Computed values

At the DFT (r2SCAN) level, CeGa3 (P63/mmc) shows a crystal density of 7.11 g/cc, a decomposition energy (negative if stable) of 6 meV atom⁻¹, a cohesive energy of 3.72 eV/atom and a total density of states (TDOS) at EF of 0.85 per eV per atom.
At the DFT (r2SCAN) level, La2AgP2O (C2/m) shows a net magnetic moment μ of 0.00 μ_B/atom.
According to hybrid DFT (HSE06), CaLaMgTaO6 (Pc) has a computed lowest direct bandgap of 5.91 eV.
At the a hydrogen-like model (on r²SCAN+rVV10's band mass) level, Na incorporated on the Cd sublattice in ordered Cd0.75Zn0.25Te (I-42m) (remark: a hydrogen-like estimate) shows a depth of the deepest CTL from the closest band edge of 0.06 eV and a dopant acceptor level above the VBM of 0.06 eV.
According to DFT (r2SCAN), KMgAsO4 (Pna21) has a net magnetic moment μ of 0.00 μ_B/atom.
At the r²SCAN, against HSE06's band edges level, Co incorporated on the Al sublattice in Al2SiTe (I-42d) shows an acceptor transition level relative to the valence band maximum of 0.75 eV and a depth of the deepest CTL from the closest band edge of 0.75 eV.
At the DFT (r2SCAN) level, Mg5ZnO6 (C2/m) shows an electronic dielectric permittivity εel (r2SCAN meta-GGA) of 3.23.
According to hybrid DFT (HSE06), Cu2HgSnTe3Se (Cm) has a computed lowest direct bandgap of 0.35 eV.
At the DFT (r2SCAN) level, Na2CaSnS4 (I-4) shows a mean atomic volume of 28.7 Å³ per atom.
According to DFT (r2SCAN), Zr3Nb2Ga3 (P63/mcm) has a ΔHf of -0.57 eV/atom.
At the DFT (r2SCAN) level, the (1 0 0) facet of SrCu9Si4 (I4/mcm) shows a surface energy σ of 1.52 J/m2.
At the DFT (r2SCAN) level, the (3-1-21) facet of Fe7PtSe16 (R-3) shows a surface energy σ of 0.63 J/m2.
At the r²SCAN+rVV10 level, the (111) surface of RbAlO2 (Fd-3m) shows an EA (semi-local DFT) of 0.57 eV and an ionisation potential from a semi-local functional of 4.81 eV.
According to DFT (r2SCAN), the (1 1 2) facet of CaAg5In (I-4m2) has a vacuum work function of 3.81 eV.
At the DFT (r2SCAN) level, a neutral Zn vacancy defect in spinel ZnCo2S4 shows a vacancy-induced change in total magnetic moment of 1.53 μ_B.
According to DFT (r2SCAN), SrRe2O8 (P-3m1) has a net magnetic moment μ of 0.00 μ_B/atom.
At the DFT (r2SCAN) level, Y3RhGa3 (Cmcm) shows a modulus of rigidity of 46 GPa and a Young's modulus (Y) of 115 GPa.
According to DFT (r2SCAN), Hf15WO32 (Cm) (remark: the magnetic order is undecided) has a net magnetic moment μ of 0.04 μ_B/atom.
At the the study of a defect (r²SCAN, against HSE06's band edges) level, a P interstitial defect in ordered In1.5Al0.5O3 (R-3) shows an E_f(defect) at EF = (EV + EC)/2 for the most favorable chemical potentials of 1.85 eV and a formation energy of the interstitial with the Fermi level at midgap, referenced to the pure element of 0.45 eV.
According to DFT (r2SCAN), S phase (MgCuAl2) has a ΔHf of -0.19 eV/atom. In experiments on it, the formation enthalpy is -63.22 kJ/mol, or -0.1638 eV/atom.
According to DFT (r2SCAN), NdZnSbO (P4/nmm) has a modulus of rigidity of 29 GPa and a Young's modulus (Y) of 76 GPa.
According to DFT (r2SCAN), the (1 0 0) facet of UNi4Pt (F-43m) has a vacuum work function of 4.70 eV.
According to the study of adsorption in HSE06 (starting from r²SCAN's structures), the (0001) facet of Hf2Ta2Al3 (P6/mmm) has a HSE06 ΔE_ads(H) of -1.13 eV.
At the r²SCAN0 level, Ga2Si2O7 (P21/c) shows a mean atomic volume of 10.8 Å³ per atom.